PBEsol0 gives a tin dopant on a gallium site (SnGa) in Al₂GaN₃ [P3m1] (1 in 4) a calculated largest Eg near the Fermi energy of 3.598 eV and a calculated E_LUMO − E_HOMO of 0.000 eV. When Al2GaN3 (alloy, P63mc) is measured, the band gap is 4.87 eV (film, optical transmittance and reflectance).
optB86b-vdW gives Cd substituting for Ga (site 1 of 3) in In2Ga3AlAs6 [Pm] (1 in 6) (remark: doubtful: it includes the strain energy of another functional's geometry) a substitutional energy of 1.06 eV.
PBE+D3(BJ) gives a sheet of Ga2TeSe [P-3m1] (1 layer) (remark: doubtful) an ionization energy of 5.38 eV.
PET-OMAD-S (machine-learned potential) gives a copper dopant on a mercury site (CuHg) (next to 1 Se and 3 Te) in Hg₂SeTe [R3m] (1 in 14) a substitutional energy of 0.28 eV.
PBE+D3(BJ) gives a sheet of beta-GaSe [P63/mmc] (1 layer) a cleavage energy Ecl of 0.30 J/m².
r²SCANh gives a sulfur dopant on an iodine site (SI) in PtCs₂IBr₃ [Amm2] (1 in 4) (remark: doubtful) a calculated largest Eg near the Fermi energy of 1.440 eV.
GGA-PBEsol predicts that Re₂GaCsO₆ [P4/mmm] has a unit-cell parameter a of 5.929 Å and a cell parameter along the c axis of 3.792 Å.
GGA-PBE gives an indium dopant on a germanium site (InGe) in SnGeO₄ [I4₁/a] (25% In) a calculated E_LUMO − E_HOMO of 0.000 eV.